First-principles data

CHGNet 0.3.0 (machine-learned potential) predicts that scheelite-type barium tungsten oxide (I41/a) has a V/N of 17.6 Å³ per atom. PET-OMat-S (machine-learned potential) predicts that dilanthanum triselenide (La2Se3) (R-3c) has a V/N of 33.8 Å³ per atom. DFT (r2SCAN) predicts that n = 3 Ruddlesden–Popper Sr4Ti3O10 ((110) plane strained biaxially by +0.8%) has a V/N of 12.8 Å³ per atom. optB86b-vdW predicts that RaNiBr6 (R-3m) has a V/N of 28.6 Å³ per atom. DFT (r2SCAN) predicts that ZnIn3SbTe4 (P1) has a V/N of 34.8 Å³ per atom. r2SCAN+D3(BJ) gives La2GaAl (R3m) a V/N of 25.6 Å³ per atom. DFT (LDA) gives Ga2PSb (Cm) a V/N of 23.5 Å³ per atom. vdW-DF2 gives Ti4AuIn3 (P4/mmm) a V/N of 20.0 Å³ per atom. As measured, unstrained PbO2 (P42/mnm) has a volume of 13.88 Å³/atom (diffraction). DFT-PBEsol predicts that plumbic oxide (PbO2) (I4/m) ([110] axis strained uniaxially by -1.5%) has a V/N of 17.7 Å³ per atom. HSE06+D3(BJ) predicts that Ga2I3Br (C2) has a V/N of 37.4 Å³ per atom. DFT-PBEsol gives VNi2Si2 (I4/mmm) a V/N of 12.1 Å³ per atom. HISS gives Pt3Si (Pm-3m) a V/N of 14.3 Å³ per atom. OFR2 gives ZrSi2O6 (C2/m) a V/N of 9.8 Å³ per atom. PET-OMat-S (machine-learned potential) predicts that Cd3Hg2S3Se2 (R3m) has a V/N of 27.9 Å³ per atom. HSEsol predicts that CaYCu2Ge2 (P-3m1) has a V/N of 19.2 Å³ per atom. As measured, LuTaO4 (P2/c) has a volume of 11.92 Å³/atom (diffraction). DFT (r2SCAN) gives M-type lutetium orthotantalate (C2/c) a V/N of 11.8 Å³ per atom.